crystal & space group & system & functional & remark & result & lab value \\
\hline
MgTaN2 & I41/amd & C dopant on a N site (C_N), site fraction 1/16 & MS-B86bl & - & electronic density of states near the Fermi level (within about 0.4 eV) 0.212 states/eV per atom & - \\
AgCd2GaSe4 & I-42m & - & r²SCAN & - & formation energy -0.7 eV/atom & - \\
CsBeBr3 & R3m & Cl substituting for Br, 1 in 27 & r²SCAN+D3(BJ)-ATM & - & calculated maximum gap around the Fermi energy 4.894 eV; calculated E_gap (HOMO-LUMO) 4.894 eV & - \\
Ta2Nb7 & C2/m & W dopant on a Nb site (W_Nb) (site 1 of 4), site fraction 1/28 & HSE06 & - & substitution energy -0.1 eV & - \\
YPtP & P-6m2 & (11-20) surface, film 6.1 angstroms in thickness & PBEsol & - & electronic density of states near the Fermi level (within about 0.2 eV) 0.377 states/eV per atom & - \\
NbRhAu & I4mm & (110) surface, 7.1 Å film & r²SCAN & - & mean NN distance 2.624 Å; height difference between the highest and lowest nuclei in the film 5.047 Å; minimum interatomic distance 2.497 Å & - \\
SrRuZnP & P4/nmm & (101) surface, 11.1 Å film & vdW-DF2 & doubtful: it includes the strain energy of another functional's geometry & γ_surf 0.8 J m⁻² & - \\
In2HfSiO7 & Cm & - & r²SCAN & - & formation energy -2.7 eV/atom & - \\
Pt2BiSb & P-6m2 & neutral antisite Bi on the Sb sublattice (Bi_Sb), 32 atoms/cell & r²SCAN & - & average nearest-neighbor outward relaxation at the defect site 0.082 Å; maximum displacement of a host atom from its unrelaxed position 0.086 Å & - \\
Na2AgPO4 & I-42m & (100) surface, 12.1 Å film & PBEsol & - & γ_surf 0.8 J m⁻² & - \\
La2S2Po & P-3m1 & Sb dopant on a Po site (Sb_Po), site fraction 1/6 & HSE06 & doubtful: a hybrid seldom loses a moment, so this one has probably kept a false state from its start & calculated maximum gap around the Fermi energy 1.893 eV; calculated E_gap (HOMO-LUMO) 0.000 eV; total magnetization of the cell 0.000 μB; highest spin magnetic moment among all atomic sites 0.000 μB & - \\
Mg3La3PdIn2 & P-62m & (10-10) surface, film 13.2 angstroms in thickness & MACE-MPA-0 (machine-learned potential) & - & γ_surf 0.8 J m⁻² & - \\
W2Fe3Si & P63/mmc & - & HSE06 & - & calculated E_gap 0.0 eV & - \\
RbMoPO5Cl & P4/nmm & (100) surface, film 6.5 angstroms in thickness & r²SCAN & - & mean NN distance 1.798 Å; height difference between the highest and lowest nuclei in the film 6.482 Å; minimum interatomic distance 1.519 Å & - \\
Sc2BiSbTe6 & Cm & - & TASK & - & electron band mass 0.51 mₑ & - \\
Sb2Te3 & C2/m & - & PBEsol+D3 & - & cell volume per atom 30 Å³ per atom & Sb2Te3 (R-3m): volume = 31.97 Å³/atom (302 K, diffraction) \\